Computed values

r2SCAN run on (100)-oriented As4GeSnZn2 surface (I-4, #82), 14.4 Å thick layer finished: ionization potential = 5.19 eV
PBEsol run on (11-20)-oriented AcSe2Tl surface (R-3m, #166), 4.5 Å thick layer finished: ionization potential = 4.59 eV
LDA run on (100)-oriented ordered CdS0.4Se0.6 surface (C2, #5), 9.5 Å thick layer finished: ionization potential = 5.70 eV
HSE06 run on (001)-oriented N3Sr2Ta surface (C2/c, #15), 18.7 Å thick layer finished: ionization potential = 4.58 eV
r²SCAN+D4 run on Ga3SSeTe, sheet (remark: doubtful) finished: ionization potential = 5.43 eV
HSEsol run on Rb2AgTaS4 (Fddd), (010) surface, 13.5 Å film finished: ionization potential = 5.46 eV
LDA run on germanium(II) selenide (GeSe) (R-3m, #166), sheet, 2-layer stack finished: ionization potential = 4.58 eV [experimental value: GeSe (orthorhombic (GeS-type, Pnma)): ionisation energy = 5.47 eV (photoemission)]
rVV10 run on Br6Mn2Pb (C2/m, #12), sheet, 1-layer-thick film finished: ionization potential = 6.21 eV
r2SCAN run on (101)-oriented Ge2Si surface (I41/amd, #141), H-capped slab of thickness 7.7 Å finished: ionization potential = 4.67 eV
r²SCAN+rVV10 run on MgSiO3 post-perovskite (Cmcm), (110) surface, 10.3 Å film finished: ionization potential = 6.30 eV
rev-vdW-DF2 run on (010)-oriented Ba4Br4Ge surface (C2/m, #12), 9.5 Å thick layer finished: ionization potential = 2.73 eV
LDA run on stannic sulfide (SnS2) (R-3m, #166), sheet, 1-layer-thick film finished: ionization potential = 6.99 eV [experimental value: SnS2 (P-3m1): ionisation energy = 6.54 eV]
PBEsol run on (010)-oriented As2In5N2Sb surface (Cm, #8), 6.0 Å thick layer finished: ionization potential = 4.97 eV
PBEsol run on AgCuIn2Se4 (I-42m), (100) surface, 5.9 Å film finished: ionization potential = 5.36 eV
r2SCAN run on (10-10)-oriented Pb4S2SeTe surface (R-3m, #166), 5.0 Å thick layer finished: ionization potential = 5.00 eV
r²SCAN+D3(BJ)-ATM run on SbSeCl (C2/m), sheet, 2 layers finished: ionization potential = 6.14 eV
PBEsol run on (11-20)-oriented F6PbPd surface (R-3m, #166), 11.0 Å thick layer finished: ionization potential = 8.22 eV
r2SCAN run on (11-20)-oriented CdPb4S3Se2 surface (R3m, #160), 6.2 Å thick layer (remark: doubtful: the cell's symmetry or starting geometry may have kept it from a lower structure) finished: ionization potential = 4.83 eV
HSE06 run on Pb3CdS4 (Imm2), (100) surface, 4.1 Å film finished: ionization potential = 5.50 eV
PBEsol run on (100)-oriented F7RbTl2 surface (Cmmm, #65), 13.8 Å thick layer finished: ionization potential = 8.63 eV
HSE06 run on palladium monosulfide (PdS) (P42/mmc, #131), (101) surface plane, 9.1 Å thick layer finished: ionization potential = 6.14 eV
PBEsol+D3(BJ) run on LaAl3O6 (C2/c), (001) surface, 8.2 Å film finished: ionization potential = 5.93 eV
HSE06 run on Pb2HgS2I2 (C2/m), (010) surface, 11.1 Å film finished: ionization potential = 6.31 eV
WC run on CsIBr2 (R-3m), (11-20) surface, 6.4 Å film finished: ionization potential = 6.21 eV
HSEsol run on 1T-palladium diselenide, sheet, 1-layer-thick film finished: ionization potential = 5.83 eV
HISS run on (11-20)-oriented O6PbRu2 surface (P-31m, #162), 10.5 Å thick layer finished: ionization potential = 6.13 eV
PBEsol run on NpCl3 (P63/m), (0001) surface, 8.4 Å film finished: ionization potential = 4.67 eV
HSE06 run on (010)-oriented Cd2MgO3 surface (Cc, #9), 5.2 Å thick layer finished: ionization potential = 6.38 eV
HSE06 run on BeZnSn2As4 (I-42m), (100) surface, 11.5 Å film finished: ionization potential = 4.59 eV
optB88-vdW run on Br4NbOTl (C2, #5), sheet, 2-layer stack finished: ionization potential = 6.94 eV
LDA run on Mo2SeS3 (Pm), sheet, 1 layer (remark: doubtful) finished: ionization potential = 6.22 eV
PBEsol run on SrPb2Te3 (P-3m1), (11-20) surface, 11.5 Å film finished: ionization potential = 4.39 eV